Calculated properties

[DFT (PBE)] Zn2SnGeN4 in Pc, under uniaxial strain of +0.75% in the [001] direction: V/N = 12.9 A^3/atom
[PET-OMat-S (machine-learned potential)] palladium ditelluride (PdTe2) in Pa-3: V/N = 24.9 A^3/atom [expt.: PdTe2 (P-3m1): volume = 23.90 Å³/atom (113 K, diffraction)]
[MACE-MPA-0 (machine-learned potential)] PdNiGeSi in Pm: V/N = 14.2 A^3/atom
[DFT-LDA] ordered In0.25Ga0.75Te in P3m1, (0001)-plane biaxial strain: -1%: V/N = 30.0 A^3/atom
[DFT (PBE)] Ca2Au2Pb in P4/mbm, under uniaxial strain of -1% in the [110] direction: V/N = 25.7 A^3/atom [expt.: unstrained Ca2Au2Pb (P4/mbm): volume = 24.72 Å³/atom (293 K, diffraction)]
[DFT (PBE)] SnGeSiO6 in P2: V/N = 17.8 A^3/atom
[PBE+D3(BJ)] ScInSe2Te in R3m: V/N = 26.3 A^3/atom
[GFN1-xTB (tight binding)] wurtzite indium nitride in P6_3mc: V/N = 17.4 A^3/atom [expt.: volume = 15.39 Å³/atom (diffraction)]
[DFT (PBE)] HgZnSe2 in P2: V/N = 24.4 A^3/atom
[MACE-MPA-0 (machine-learned potential)] 312 MAX phase Ti3C2Ge, (0001)-plane biaxial strain: +0.75%: V/N = 12.5 A^3/atom
[DFT (PBEsol)] TaVO5 in I4mm, at 4 GPa: V/N = 16.5 A^3/atom [expt.: TaVO5 (Pnma) at ambient pressure: volume = 16.19 Å³/atom (diffraction)]
[MACE-MPA-0 (machine-learned potential)] Ru3IrO8 in Cmmm, (010)-plane biaxial strain: -2%: V/N = 10.7 A^3/atom